crystal	symmetry	case	theory	remark	effective mass of electrons [m_0]	expt.
MnH2O2	P-3m1	on the lattice of MgH2O2	LDA	doubtful	1.16	-
Lu4Ti3O12	R-3	-	PBEsol	-	1.34	-
24R-zinc(II) sulfide	-	-	PBEsol	-	0.17	ZnS (hexagonal (C6v)): electron mass = 0.28 m_e (single crystal)
ordered PbS0.5Se0.5	P4/nmm	-	r2SCAN+rVV10	-	0.15	-
SnSi6C7	R3m	at 4 GPa	PBE	-	0.43	-
Pb2InVO6	Pmm2	-	LDA	doubtful	1.29	-
HfSn3S8	R-3m	-	PBE	-	0.45	-
RuFe3C4	R3	-1.5% biaxial strain in the (11-20) plane	GLLB-SC	doubtful	1.32	-
ordered SnHf0.5Ti0.5O3	Amm2	-	PBEsol	-	0.96	-
Al3B5N8	Pmm2	at 3 GPa	r²SCAN	-	0.73	-
ordered Ga0.5Al0.5As	P3m1	+4.5% biaxial strain in the (0001) plane, other dimensions held	PBEsol	doubtful: the gap is so narrow that the bands may be inverted	0.04	-
ordered Ga0.75Al0.25P	P3m1	-	GLLB-SC	-	0.37	-
Zn4SeTe3	I-42m	-	SCAN	-	0.10	-
TlAlTe2	I4/mcm	-	PBEsol	-	0.35	-
Cs2Mg2SbBi	P4mm	-	PBE	-	0.27	-
LuYAl2O6	R32	-	PBE	-	0.50	-
Pb3HfTi2O9	Cm	-	r²SCAN	doubtful	1.02	-
Ti2N2O	Cmc2_1	-	r²SCAN	-	0.93	-
Na2YAgBr6	Fm-3m	-	r²SCAN	-	0.39	-
K3PBr6	Fm-3m	-	vdW-DF-cx	-	0.48	-
ordered Sc0.125Ga0.5Al0.375N	Pm	-3% uniaxial strain along [100], other dimensions held	PBEsol	-	0.26	-
YSc2InN4	Pmm2	+2% biaxial strain in the (001) plane, other dimensions held	PBEsol	-	0.26	-
HfTi2SiO8	Pm	+1.5% uniaxial strain along [010]	r²SCAN	-	1.29	-
Hf2ZrTiO8	C222	-	PBEsol	-	0.86	-
cubic perovskite strontium titanium oxide	-	+1.5% uniaxial strain along [111]	PBE	-	0.58	SrTiO3 (Pm-3m): electron mass = 1.8 mₑ (roughly, a density-of-states mass, at light doping, below 9 K, from the electronic specific heat, on Nb-doped single crystals)
ordered Ga0.75Al0.25P0.75As0.25	Cm	+3% uniaxial strain along [010], other dimensions held	PBEsol	doubtful	0.11	-
InI	-	sheet	LDA	-	0.21	-
α-gallium(III) fluoride	-	-	rSCAN	-	0.50	-
ordered In0.25Ga0.25Al0.5N	Pm	-	r²SCAN	-	0.25	-
Ge8SSe4Te3	Pm	-	LDA	doubtful	0.24	-
ordered CuIn0.5Al0.5S2	P-3m1	-	r²SCAN	-	0.35	-
Sr3Nb2O8	R-3m	-	PBEsol	-	0.43	-